AlN (P6<sub>3</sub>/mmc)
functional: rev-vdW-DF2
lowest optical phonon at the zone centre (negative if imaginary): -42.22 cm⁻¹

YSc2In2N5 (Imm2), -0.5% uniaxial strain along [100]
functional: PBE
volume: 12.8 Å³/atom

SnTiBa<sub>2</sub>O<sub>6</sub> (P4/mmm), (001) in-plane biaxial strain of -0.5%
functional: PBE
mean electron mass: 0.29 m_e

Ni<sub>2</sub>PdPtSi<sub>4</sub> (Pm), (100) in-plane biaxial strain of +2%
functional: SCAN
density of states within about 0.2 eV of the Fermi level: 0.281 states/eV per atom

AlAg<sub>2</sub>Pt<sub>2</sub>As (P4mm), (100) in-plane biaxial strain of +1%
functional: PET-OMat-S (machine-learned potential)
volume: 17.8 Å³/atom

WMg<sub>14</sub>Ca (P-6m2)
functional: LDA
theoretical band gap: 0.00 eV

Cu4AgCl5 (Immm)
functional: PET-OMat-S (machine-learned potential)
energy of formation: -0.39 eV/atom

PdPt<sub>2</sub>CoSi<sub>4</sub> (Pm), (100) in-plane biaxial strain of +1%
functional: PBE
longest distance from Pt to its first shell of neighbours: 2.977 Å
strain normal to the (100) plane: -0.831 %

InSbCl<sub>3</sub>I<sub>3</sub> (P3), at the lattice parameters of BiSbCl<sub>3</sub>I<sub>3</sub>
functional: RPBE+D3
remark: doubtful
hole mass (harmonic mean over directions): 3.014 m_e

W2Se3Te (P3m1), +0.5% biaxial strain in the (0001) plane
functional: optB88-vdW
volume: 23.0 Å³/atom

Ni5Ga3 (Cmmm)
functional: PBE
volume: 12.0 Å³/atom
lab value: volume 11.92 Å³/atom (diffraction)

K4CrPtF12 (R-3m), +1.5% biaxial strain in the (0001) plane, other dimensions held
functional: r²SCAN
largest spin moment on one atom: 1.651 μB
energy relative to the unstrained cell: 1.068 meV/atom
mean in-plane stress, positive in tension: 0.701 GPa